{"formula": "2H-ScCuO2", "case": "external pressure of 5 GPa", "xc": "DFT (r2SCAN)", "cell volume per atom [Å3/atom]": 12, "experiment": "ScCuO2 (P63/mmc) at ambient pressure: volume 12.79 Å³/atom (250 K, diffraction)"}
{"formula": "TlCdRhCl6", "sg": "P312", "case": "+1% equibiaxial strain in (10-10)", "xc": "DFT-PBEsol", "cell volume per atom [Å3/atom]": 28}
{"formula": "CdIn2SnN4", "sg": "I-42m", "xc": "PET-OMat-S (machine-learned potential)", "second-order elastic constant C44 [GPa]": 75.65, "Hill-averaged Poisson ratio": 0.305, "polycrystalline longitudinal sound velocity [km/s]": 5.310, "polycrystalline shear wave velocity [km/s]": 2.813, "Debye characteristic temperature from elastic data [K]": 370.6}
{"formula": "MgBe2Zn2S5", "sg": "R3m", "xc": "PET-OMAD-S (machine-learned potential)", "compression modulus [GPa]": 76}
{"formula": "Ac4N2Se3", "sg": "C2/m", "xc": "DFT (r2SCAN)", "highest zone-center phonon frequency of the computed cell [cm-1]": 532.1}
{"formula": "NbWVC3", "sg": "Amm2", "xc": "HISS", "cell volume per atom [Å3/atom]": 10}
{"formula": "chalcopyrite AgInSe2", "xc": "PET-OMat-S (machine-learned potential)", "remark": "without LO-TO splitting", "highest phonon wavenumber at q = 0 (without LO–TO splitting) [cm-1]": 192, "experiment": "highest zone-centre phonon 219 cm⁻¹ (single crystal, polarised far-infrared reflectivity at room temperature)"}
{"formula": "antiperovskite Gd3AlC", "xc": "DFT (r2SCAN)", "remark": "without LO-TO splitting", "highest phonon wavenumber at q = 0 (without LO–TO splitting) [cm-1]": 259}